DFT results

La2YScO6 [P21/c] | HSE06 hybrid DFT | cell length a: 5.757 Å | lattice constant b: 5.944 Å | cell length c: 10.08 Å | volumetric mass density: 5.932 g/cm^3 | average nearest-neighbour interatomic distance: 2.182 Å | ∠(a, c) of the conventional cell: 124.5 °
tetragonal ordered Hf0.5Ti0.5Zr2Si2 [P4/m, No. 83], under biaxial strain of +2% in the (001) plane | r2SCAN meta-GGA | cell length a: 7.103 Å | cell length c: 3.661 Å | volumetric mass density: 6.325 g/cm^3 | average nearest-neighbour interatomic distance: 2.653 Å | minimum first-shell distance around Ti: 2.799 Å | maximum first-shell Ti–neighbour separation r_max: 2.799 Å
MnCoSe2 [P-4m2] | rVV10 (remark: doubtful) | cell length a: 3.767 Å | cell length c: 5.568 Å | volumetric mass density: 5.712 g/cm^3 | average nearest-neighbour interatomic distance: 2.391 Å
BaBF5 [Pmn21] | HSE06 hybrid DFT | cell length a: 5.005 Å | lattice constant b: 8.589 Å | cell length c: 4.519 Å | volumetric mass density: 4.156 g/cm^3 | average nearest-neighbour interatomic distance: 1.770 Å | minimum first-shell distance around B: 1.376 Å
orthorhombic Al4GaNP4 [Imm2, No. 44], under uniaxial strain of +2% in the [001] direction | r2SCAN meta-GGA | cell length a: 3.715 Å | lattice constant b: 18.64 Å | cell length c: 5.300 Å | volumetric mass density: 2.856 g/cm^3 | average nearest-neighbour interatomic distance: 2.191 Å | minimum first-shell distance around Ga: 2.179 Å
orthorhombic CdV2O4 [Cmcm, No. 63] | DFT (PBEsol) (remark: not the ground state; doubtful) | cell length a: 3.082 Å | lattice constant b: 9.147 Å | cell length c: 9.862 Å
tetragonal V7Ru [I4/mmm, No. 139] | r2SCAN meta-GGA | cell length a: 4.216 Å | cell length c: 11.89 Å | volumetric mass density: 7.191 g/cm^3 | average nearest-neighbour interatomic distance: 2.554 Å
orthorhombic FePtNi14 [Amm2, No. 38], under biaxial strain of -2.25% in the (100) plane | DFT (PBEsol) | cell length a: 8.213 Å | lattice constant b: 4.860 Å | cell length c: 8.398 Å | volumetric mass density: 10.63 g/cm^3 | average nearest-neighbour interatomic distance: 2.414 Å | minimum first-shell distance around Fe: 2.418 Å
monoclinic LaPt4CuGa2 [C2/m, No. 12] | r2SCAN meta-GGA | cell length a: 7.376 Å | lattice constant b: 4.253 Å | cell length c: 9.238 Å | volumetric mass density: 13.35 g/cm^3 | average nearest-neighbour interatomic distance: 2.625 Å | ∠(a, c) of the conventional cell: 105.5 °
monoclinic Ba2AlSnP [P21/m, No. 11] | r2SCAN meta-GGA | cell length a: 7.974 Å | lattice constant b: 4.613 Å | cell length c: 10.10 Å | volumetric mass density: 4.234 g/cm^3 | average nearest-neighbour interatomic distance: 2.721 Å | ∠(a, c) of the conventional cell: 107.6 °
tetragonal CaAg2Ge2 [I4/mmm, No. 139], under biaxial strain of +3% in the (001) plane | r2SCAN meta-GGA | cell length a: 4.449 Å | cell length c: 10.62 Å | volumetric mass density: 6.340 g/cm^3 | average nearest-neighbour interatomic distance: 2.698 Å | minimum first-shell distance around Ca: 3.368 Å | maximum first-shell Ca–neighbour separation r_max: 3.463 Å [expt.: unstrained CaAg2Ge2 (I4/mmm): a = 4.33, c = 10.93 Å (diffraction)]
KHSeO3 [P-1] | r2SCAN meta-GGA | cell length a: 5.001 Å | lattice constant b: 5.720 Å | cell length c: 6.655 Å | volumetric mass density: 3.270 g/cm^3 | average nearest-neighbour interatomic distance: 1.631 Å
AgAlGeO4 [I-4] | r2SCAN meta-GGA | cell length a: 5.087 Å | cell length c: 23.24 Å | volumetric mass density: 4.497 g/cm^3 | average nearest-neighbour interatomic distance: 1.816 Å
monoclinic Li2CoCrO4 [C2/m, No. 12] | DFT (PBEsol) | cell length a: 9.577 Å | lattice constant b: 2.827 Å | cell length c: 4.914 Å | volumetric mass density: 4.783 g/cm^3 | average nearest-neighbour interatomic distance: 1.961 Å | ∠(a, c) of the conventional cell: 99.79 °
Au5Zn3 [P4/mmm], +1% biaxial strain in the (001) plane | r2SCAN meta-GGA | cell length a: 3.270 Å | cell length c: 12.13 Å | volumetric mass density: 15.12 g/cm^3 | average nearest-neighbour interatomic distance: 2.704 Å | minimum first-shell distance around Au: 2.681 Å | maximum first-shell Au–neighbour separation r_max: 3.270 Å
hexagonal Sc2S [P63mc, No. 186], P = 1 GPa | r2SCAN meta-GGA | cell length a: 3.527 Å | cell length c: 11.43 Å | volumetric mass density: 3.290 g/cm^3 | average nearest-neighbour interatomic distance: 2.551 Å | minimum first-shell distance around S: 2.550 Å | maximum first-shell S–neighbour separation r_max: 2.553 Å
monoclinic ordered Al0.25Ga0.75P0.5As0.5 [Cm, No. 8], P = 3 GPa | r2SCAN meta-GGA | cell length a: 12.90 Å | lattice constant b: 3.889 Å | cell length c: 6.732 Å | volumetric mass density: 4.474 g/cm^3 | average nearest-neighbour interatomic distance: 2.359 Å | minimum first-shell distance around Al: 2.362 Å
monoclinic Cu2SiSe3 [Cm, No. 8] | r2SCAN meta-GGA | cell length a: 6.765 Å | lattice constant b: 11.55 Å | cell length c: 3.888 Å | volumetric mass density: 5.237 g/cm^3 | average nearest-neighbour interatomic distance: 2.327 Å [expt.: Cu2SiSe3 (β, monoclinic, Cc): density = 5.15 g/cm³]
trigonal Si3GeSn2 [P3m1, No. 156], under biaxial strain of -2% in the (0001) plane | r2SCAN meta-GGA | cell length a: 4.019 Å | cell length c: 20.79 Å | volumetric mass density: 4.504 g/cm^3 | average nearest-neighbour interatomic distance: 2.451 Å | minimum first-shell distance around Sn: 2.520 Å | maximum first-shell Sn–neighbour separation r_max: 2.819 Å
MgCd3SSe3 [P3m1], -1.5% biaxial strain in the (0001) plane | HSE06 hybrid DFT | cell length a: 4.207 Å | cell length c: 14.08 Å | volumetric mass density: 4.851 g/cm^3 | average nearest-neighbour interatomic distance: 2.577 Å | minimum first-shell distance around S: 2.545 Å | maximum first-shell S–neighbour separation r_max: 2.563 Å
C10H8Br2F2N2Pd [P-1], at 1 GPa | rVV10 | cell length a: 4.358 Å | lattice constant b: 7.617 Å | cell length c: 9.015 Å | volumetric mass density: 2.724 g/cm^3 | average nearest-neighbour interatomic distance: 1.309 Å | minimum first-shell distance around F: 2.003 Å
triclinic ordered AgAl0.25Ga0.75Te2 [P1, No. 1] | DFT (PBEsol) | cell length a: 7.483 Å | lattice constant b: 8.158 Å | cell length c: 8.311 Å | volumetric mass density: 6.070 g/cm^3 | average nearest-neighbour interatomic distance: 2.664 Å
orthorhombic SrSnO3 [Imma, No. 74], under uniaxial strain of +2.4% in the [010] direction | HSE06 hybrid DFT | cell length a: 5.692 Å | lattice constant b: 8.244 Å | cell length c: 5.719 Å | volumetric mass density: 6.295 g/cm^3 | average nearest-neighbour interatomic distance: 2.149 Å | minimum first-shell distance around Sn: 2.044 Å [expt.: unstrained SrSnO3 (perovskite, Pnma): density = 6.434 g/cm³ (from unit-cell volume)]
orthorhombic La3Li2Sn2 [Immm, No. 71], under biaxial strain of +2.4% in the (001) plane | r2SCAN meta-GGA | cell length a: 4.753 Å | lattice constant b: 4.860 Å | cell length c: 18.53 Å | volumetric mass density: 5.184 g/cm^3 | average nearest-neighbour interatomic distance: 2.924 Å | minimum first-shell distance around Sn: 2.762 Å
hexagonal WC [P-6m2, No. 187], under uniaxial strain of -1.2% in the [1-100] direction | r2SCAN meta-GGA | cell length a: 2.889 Å | cell length c: 2.840 Å | volumetric mass density: 15.72 g/cm^3 | average nearest-neighbour interatomic distance: 2.189 Å | minimum first-shell distance around W: 2.189 Å | maximum first-shell W–neighbour separation r_max: 2.199 Å [expt.: unstrained WC (P-6m2): a = 2.906, c = 2.836 Å (298 K, grains in Co-bonded hard alloy, nitrided, X-ray diffraction), density = 15.7 g/cm³ (pore-free)]
Ta3NbO10 [Cm], +1.6% biaxial strain in the (001) plane | HSE06 hybrid DFT | cell length a: 7.788 Å | lattice constant b: 7.817 Å | cell length c: 6.738 Å | volumetric mass density: 6.731 g/cm^3 | average nearest-neighbour interatomic distance: 1.938 Å | minimum first-shell distance around O: 1.862 Å
orthorhombic Ga2SiO5 [Pnma, No. 62], P = 9 GPa | r2SCAN meta-GGA | cell length a: 7.697 Å | lattice constant b: 5.892 Å | cell length c: 7.562 Å | volumetric mass density: 4.794 g/cm^3 | average nearest-neighbour interatomic distance: 1.692 Å | minimum first-shell distance around Si: 1.574 Å
Y2SbTe [R-3m] | r2SCAN meta-GGA | cell length a: 4.378 Å | cell length c: 21.50 Å | volumetric mass density: 5.964 g/cm^3 | average nearest-neighbour interatomic distance: 3.073 Å
Lu2FeAs2 [Cmc21] | DFT (PBE) | cell length a: 4.147 Å | lattice constant b: 7.222 Å | cell length c: 13.08 Å
hexagonal CsMnBr3 [P63/mmc, No. 194], under biaxial strain of -2% in the (0001) plane | DFT (PBEsol) (remark: not the ground state) | cell length a: 7.393 Å | cell length c: 6.440 Å | volumetric mass density: 4.657 g/cm^3 | average nearest-neighbour interatomic distance: 2.858 Å | minimum first-shell distance around Mn: 2.648 Å | maximum first-shell Mn–neighbour separation r_max: 2.648 Å [expt.: unstrained CsMnBr3 (CsNiCl3 type, P63/mmc): a = 7.618 Å, density = 4.33 g/cm³ (X-ray density)]
tetragonal Ba4Zr3O10 [I4/mmm, No. 139], P = 12 GPa | r2SCAN meta-GGA | cell length a: 4.108 Å | cell length c: 29.48 Å | volumetric mass density: 6.561 g/cm^3 | average nearest-neighbour interatomic distance: 2.209 Å | minimum first-shell distance around Zr: 2.054 Å | maximum first-shell Zr–neighbour separation r_max: 2.081 Å
rhombohedral KErO2 [R-3m, No. 166], under uniaxial strain of +1.6% in the [0001] direction | DFT (PBEsol) (remark: doubtful: the cells may be in different spin or electronic states, so their differences needn't come from the stated change) | cell length a: 3.403 Å | volumetric mass density: 6.330 g/cm^3 | average nearest-neighbour interatomic distance: 2.403 Å | minimum first-shell distance around K: 2.780 Å | maximum first-shell K–neighbour separation r_max: 2.780 Å | average transverse strain: -0.540 % [expt.: unstrained KErO2 (α-NaFeO2 type, R-3m): a = 3.43, c = 18.58 Å (X-ray powder diffraction), density = 6.25 g/cm³ (X-ray density)]